{"compound": "Nb2Mo6C3N5", "space_group": "P3m1, #156", "method": "DFT (LDA)", "density of states within about 0.4 eV of the Fermi level [states/eV per atom]": 0.335}
{"compound": "TaCo2Al", "space_group": "Fm-3m", "system": "(110) surface, 4.2 Å film", "method": "SevenNet-l3i5 (machine-learned potential)", "surface energy [J/m2]": 1.83}
{"compound": "FeCoSi", "space_group": "P-62m, #189", "system": "(10-10) facet, 15.2 Å film", "method": "DFT-r2SCAN", "surface energy [J/m2]": 2.57}
{"compound": "ordered In0.75Ga0.25N", "space_group": "P-4m2, #115", "system": "neutral V_{In} (site 1 of 2), 32-atom cell", "method": "DFT-r2SCAN", "mean outward shift of the defect site's first shell of neighbours [Å]": 0.195, "largest shift of a host atom [Å]": 0.224}
{"compound": "MnGaGe", "space_group": "P4/nmm, #129", "system": "Sn_{Ge}, 1 in 8", "method": "BEEF-vdW", "remark": "doubtful: it includes the strain energy of another functional's geometry", "substitution energy [eV]": 0.54}
{"compound": "YNb2B6", "space_group": "P6/mmm", "system": "(10-10) surface, 9.4 Å film", "method": "HISS", "calculated band gap [eV]": 0.00}
{"compound": "Au7AgIn6Sn2", "space_group": "Pmm2, #25", "method": "r2SCAN+SOC", "density of states within about 0.4 eV of the Fermi level [states/eV per atom]": 0.315}
{"compound": "TaAlSi", "space_group": "P3212", "system": "(0001) surface, 13.5 Å film", "method": "rev-vdW-DF2", "density of states within about 0.2 eV of the Fermi level [states/eV per atom]": 0.507}
{"compound": "SrCa3FePtO8", "space_group": "Amm2, #38", "method": "DFT-r2SCAN", "density [g/cm³]": 5.469, "mean distance to the nearest neighbour [Å]": 2.037, "lattice constant a [Å]": 5.474, "lattice constant b [Å]": 5.420, "lattice constant c [Å]": 12.01, "mean distance from Sr to its 9 nearest neighbours [Å]": 2.649}
{"compound": "MgAu5As", "space_group": "P4/mmm", "system": "Ag substituting for Au (10-fold site), 1 in 20", "method": "HISS", "density of states within about 0.4 eV of the Fermi level [states/eV per atom]": 0.307}
{"compound": "Ni4Zn", "space_group": "R-3m, #166", "method": "MACE-MPA-0 (machine-learned potential)", "volume [Å³/atom]": 11.4}
{"compound": "Ta2Nb4As3P3", "space_group": "Imm2, #44", "system": "neutral V_{As} (site 1 of 3), 48-atom cell", "method": "DFT-HSE06", "density of states within about 0.4 eV of the Fermi level [states/eV per atom]": 0.203}
{"compound": "WZn6", "space_group": "Fm-3m, #225", "system": "Mo_{W}, 1 in 4", "method": "DFT-PBEsol", "density of states within about 0.4 eV of the Fermi level [states/eV per atom]": 0.580}
{"compound": "MnAu2Zn", "system": "(110) film, about 9 Å thick, with Ag for the outermost Au", "method": "DFT-HSE06", "calculated band gap [eV]": 0.00}
{"compound": "MnNi3TeSe3", "space_group": "R3m, #160", "method": "MS1", "density of states within about 0.4 eV of the Fermi level [states/eV per atom]": 0.616}
{"compound": "TaRh2Al", "space_group": "P4/mmm, #123", "method": "PBEsol+DMFT", "largest lasting moment of a d shell in the paramagnet [μB]": 0.060, "largest instantaneous moment of a d shell [μB]": 1.184, "mass enhancement of the quasiparticles": 1.041}
{"compound": "CoO8Cl2", "space_group": "R-3", "system": "sheet, 2 layers", "method": "rVV10", "calculated band gap [eV]": 0.86}
{"compound": "Hf2TaSe3Te3", "space_group": "Cm", "system": "sheet, 1 layer", "method": "HSE06+D3(BJ)", "density of states within about 0.2 eV of the Fermi level [states/eV per atom]": 0.297}
{"compound": "Sc2FeCo3", "space_group": "P63/mmc, #194", "system": "(10-10) facet, 4.2 Å film", "method": "PBEsol+SOC", "density of states within about 0.2 eV of the Fermi level [states/eV per atom]": 1.345, "largest spin moment on one atom [μB]": 2.168, "largest orbital moment on one atom, in size [μB]": 0.103}
{"compound": "GST124", "space_group": "R3m, #160", "system": "free-standing 2D crystal, 2 layers", "method": "DFT-HSE06", "remark": "doubtful", "electron affinity [eV]": 5.31}
{"compound": "Ba2PtNi", "space_group": "R3m, #160", "system": "(11-20) facet, 6.5 Å film", "method": "optPBE-vdW", "net moment [μB/atom]": 0.09}
{"compound": "BaAu6Si8", "space_group": "R-3, #148", "system": "Ge_{Si} (6-fold site), 1 in 16", "method": "DFT-HSE06", "substitution energy [eV]": 0.18}
{"compound": "Sc2SnN", "space_group": "P63/mmc", "system": "(11-20) surface, 4.9 Å film", "method": "DFT (LDA)", "density of states within about 0.2 eV of the Fermi level [states/eV per atom]": 1.041}
{"compound": "Sn5Ge2Si5", "space_group": "P3m1, #156", "system": "Al_{Si} (site 5 of 5), 1 in 15", "method": "DFT-PBEsol", "density of states within about 0.4 eV of the Fermi level [states/eV per atom]": 0.094}
{"compound": "KIBr2", "space_group": "R-3m, #166", "system": "Cl_{Br}, 1 in 14", "method": "DFT-r2SCAN", "remark": "doubtful", "lattice constant c [Å]": 24.58}
{"compound": "ordered W0.1Mo0.9", "space_group": "P4/mmm, #123", "method": "optPBE-vdW", "remark": "doubtful: it includes the strain energy of another functional's geometry", "energy of formation [eV/atom]": 0.00}
{"compound": "Sr2Pt2Al3", "space_group": "C2/m", "system": "(001) surface, 6.5 Å film", "method": "HISS", "remark": "doubtful: it includes the strain energy of another functional's geometry", "surface energy [J/m2]": 1.23}
{"compound": "Na4CdAs2", "space_group": "R-3m", "system": "(11-20) surface, 10.2 Å film", "method": "DFT-r2SCAN", "surface energy [J/m2]": 0.39}
{"compound": "tin selenide", "space_group": "P21/m, #11", "lab value": "SnSe (Fm-3m): volume 27.27 Å³/atom (diffraction)", "method": "rVV10", "volume [Å³/atom]": 28.5}
{"compound": "CuInSn", "space_group": "P4/nmm", "system": "(100) surface, 6.7 Å film", "method": "DFT-PBEsol", "work function [eV]": 4.33}
{"compound": "RbAg2PS2Se2", "space_group": "C2", "system": "neutral S vacancy, 32-atom cell, from the pure elements", "method": "PET-OMat-S+D3(BJ) (machine-learned potential)", "defect formation energy [eV]": 1.57}
{"compound": "Hf4TiSSe9", "space_group": "Cm, #8", "system": "free-standing 2D crystal, 1 layer", "method": "rVV10", "ionization energy [eV]": 5.64}